DFT results

HfTeSe [C2/m, no. 12] by optB88-vdW => volume 28.7 Å^3/atom
Zr₃Sc₃Ru₂Pd₄ [I4/mmm, no. 139] by MACE-MPA-0 (machine-learned potential) => volume 18.1 Å^3/atom
MgVO₃ [Cmcm, no. 63], biaxially strained by +1.6% in the (100) plane by HISS => volume 14.0 Å^3/atom; vs experiment: unstrained MgVO3 (Cmmm): volume 13.88 Å³/atom (diffraction)
CaHfPt₂ [P4/mmm, no. 123] by r²SCAN => volume 20.0 Å^3/atom